| Compound | Space group | Case | Theory | Remark | Result | observed |
|---|---|---|---|---|---|---|
| delafossite ScCuO<sub>2</sub> | R-3m | +1.5% biaxial strain in the (0001) plane | CHGNet 0.3.0 (machine-learned potential) | - | volume per atom 13.3 A^3/atom | unstrained ScCuO2 (R-3m): volume = 12.75 Å³/atom (diffraction) |
| Nb4CO2N | P4/mmm | - | r2SCAN | - | density ρ 7.704 g/cm3; average nearest-neighbour interatomic distance 2.118 Å; unit-cell parameter a 3.057 Å; c-axis length 19.81 Å; average Nb-site bond length (6 nearest neighbors) 2.300 Å | - |
| Mg<sub>4</sub>In<sub>3</sub>Sn | P4/mmm | on the lattice of Mg4In3Ga | MS1 | doubtful | density of electronic states g(E) within roughly 0.2 eV on either side of the Fermi level 0.380 states/eV per atom | - |
| Fe<sub>3</sub>MnSi<sub>4</sub> | R3 | - | r2SCAN | - | volume per atom 11.1 A^3/atom | - |
| Ti6CuGa2 | P-62m | - | HSE06 | - | volume per atom 16.0 A^3/atom | - |
| LaH2Br | R-3m | - | PET-OMAD-S+D3(BJ) (machine-learned potential) | - | VRH shear modulus G 20.84 GPa; Young's modulus (Voigt–Reuss–Hill average) 54.04 GPa; elastic stiffness constant C<sub>11</sub> 115.1 GPa; elastic stiffness constant C<sub>12</sub> 63.81 GPa; elastic stiffness constant C<sub>13</sub> 11.43 GPa; elastic stiffness constant C<sub>33</sub> 51.50 GPa | - |
| SnGe6S2Se5 | C2/m | - | r2SCAN | - | density of electronic states g(E) within roughly 0.4 eV on either side of the Fermi level 0.050 states/eV per atom | - |
| Na2Mo2O7 | P-1 | - | HSE06 | doubtful | reciprocal of the direction-averaged inverse hole effective mass 3.985 m_0 | - |
| wurtzite MnTe | - | -1% biaxial strain in the (10-10) plane | LAK | not the ground state | maximum site-projected spin moment 4.445 μB | unstrained MnTe (NiAs type, P63/mmc): ordered moment = 5 μB (for Mn) |
| InZrN<sub>2</sub> | P4/mmm | - | PBEsol | - | elastic Debye temperature θ<sub>D</sub> 457.4 K | - |
| Ca<sub>2</sub>TiO<sub>4</sub> | P4<sub>1</sub>22 | - | r2SCAN | - | heat of formation -3.36 eV/atom | - |
| BaMgAg2Au3 | C2 | - | PBEsol | - | min. optical phonon freq. at Γ (imag. as negative) 51.12 cm-1 | - |